First-principles data

Crystal & Space group & System & Functional & Remark & Result & expt. \\
\hline
HfTi3Mo2Pt2 & I4mm & +1.2% biaxial strain in the (110) plane & r2SCAN & - & lowest optical phonon frequency at Γ (imaginary shown as negative) 66.08 cm-1 & - \\
CrAg8 & I4/mmm & - & PBEsol & without LO-TO splitting & highest-frequency Γ mode without LO–TO splitting 186 cm-1 & - \\
trigonal Ir$_2$PdSi$_2$ & P-3m1, no. 164 & - & HSE06 & - & bulk modulus 216 GPa & - \\
Pb2Zn2S3Se & R-3m & - & LDA & - & atomic volume 20 Å³ per atom & - \\
tetragonal HfZr$_4$ & I4/m, no. 87 & - & r2SCAN+SOC & - & mean density of states in a window of roughly ±0.2 eV centred on E$_F$ 1.418 states/eV per atom & - \\
t-HfO$_2$ & - & under uniaxial strain of +2% in the [110] direction, other dimensions fixed & DD-r2SCANH+SOC & - & computed smallest valence-to-conduction band gap at the same k-point 7.111 eV & unstrained HfO2 (monoclinic, P21/c): smallest direct gap 5.61 eV (powder, 300 K, diffuse reflectance) \\
tetragonal Al$_2$GaInP$_4$ & I-4, no. 82 & - & r2SCAN & - & calculated density 3.475 g/cm3; mean nearest-neighbor separation 2.390 Å; a 5.573 Å; cell length c 11.15 Å; average nearest-neighbor distance around In (CN = 4) 2.535 Å; average nearest-neighbor distance around Ga (CN = 4) 2.381 Å & - \\
tetragonal As$_2$LaNi$_2$ & I4/mmm, no. 139 & ε$_{biax}$ = -1.5% in the (001) plane & HSE06 & without LO-TO splitting & highest-frequency Γ mode without LO–TO splitting 246 cm-1 & - \\
face-centered cubic Pt & - & ε_[001] = +1%, uniaxial & PET-OMat-S (machine-learned potential) & - & atomic volume 16 Å³ per atom & unstrained Pt (Fm-3m): volume 15.08 Å³/atom (diffraction) \\
orthorhombic C$_3$NNb$_4$ & Fmm2, no. 42 & - & r2SCAN & - & atomic volume 11 Å³ per atom & - \\
orthorhombic AlMg & Cmcm, no. 63 & - & PBEsol & - & atomic volume 19 Å³ per atom & - \\
orthorhombic Li$_3$SbSe$_2$Te$_2$ & Cmm2, no. 35 & - & PBEsol & - & CBM effective mass 0.40 m0 & - \\
BaTeF6 & Fm-3m & - & PBEsol & - & total (electronic + ionic) dielectric constant 7 & - \\
trigonal As$_3$Ga$_2$In$_2$P & P3m1, no. 156 & ε_[0001] = +2.4%, uniaxial & CAM-B3LYP & - & computed energy band gap 2.5 eV & - \\
tetragonal NiSiSr & P4/nmm, no. 129 & - & HSE06 & - & mean density of states in a window of roughly ±0.2 eV centred on E$_F$ 0.539 states/eV per atom & - \\
cubic PtTi$_3$ & Pm-3n, no. 223 & - & r2SCAN & - & lowest optical phonon frequency at Γ (imaginary shown as negative) 116.5 cm-1 & - \\